## NbMo₂ReS₈ [P-6m2], -1.5% (0001) biaxial strain
DFT (LDA) results
computed band gap: 0.0 eV

## hexagonal La2O3 [P-3m1], -0.5% biaxial strain in the (0001) plane
PBE+D3(BJ) results
computed band gap: 3.9 eV
measured: unstrained La2O3 (P-3m1): band gap = 6.0 eV

## Pb₂ZrHfO₆ [P4mm], +1% (001) biaxial strain
DFT-PBE results
computed band gap: 2.2 eV

## bismuth tungstate [Aea2]
LAK results
computed band gap: 2.3 eV

## hexagonal molybdenum phosphide, under uniaxial strain of -0.8% in the [0001] direction
DFT-PBE results
computed band gap: 0.0 eV
measured: unstrained MoP (P-6m2): band gap = 0 eV (a metal, no gap)

## Mo₂S₃Se [P3m1]
DFT (LDA) results
computed band gap: 0.6 eV
measured: Mo2S3Se (alloy, P63/mmc): optical gap = 1.79 eV (1 layer, photoluminescence)

## BiSb₃Se₃Te₃, atomically thin sheet, uniaxial strain of +2% in the sheet plane, transverse to the shortest primitive vector
DFT (r2SCAN) results
computed band gap: 0.9 eV

## AlTaO4 [P-4m2]
r2SCAN0 results
computed band gap: 5.7 eV

## 4H-silicon carbide, external pressure of 2 GPa
hybrid DFT (HSE06) results
computed band gap: 3.2 eV
measured: SiC (4H, P63mc) at ambient pressure: band gap = 3.3 eV

## Ba2SnO4 [Pnma], at 6 GPa
DFT-PBEsol results
computed band gap: 2.9 eV

## Ga₃Al₃As₅Sb [Cm]
HSE06@PBE results
computed band gap: 1.3 eV

## Ca₂Cr₂O₅ [Pbam], (001) plane strained biaxially by +2%, remaining dimensions unchanged
DFT-PBEsol results
remark: not the ground state
computed band gap: 0.0 eV

## TiNbGa₂ [Pmmm], -2.25% (001) biaxial strain
DFT-PBE results
computed band gap: 0.0 eV

## GeHfO₃ [Pm-3m]
hybrid DFT (HSE06) results
computed band gap: 2.6 eV

## La₂PbTiO₆ [R-3], +2.4% (0001) biaxial strain
DFT (LDA) results
computed band gap: 2.0 eV

## PdCoO₂ delafossite, under uniaxial strain of -4.5% in the [1-100] direction
DFT-PBEsol results
computed band gap: 0.0 eV
measured: unstrained PdCoO2 (R-3m): band gap = 0 eV (a metal, no gap)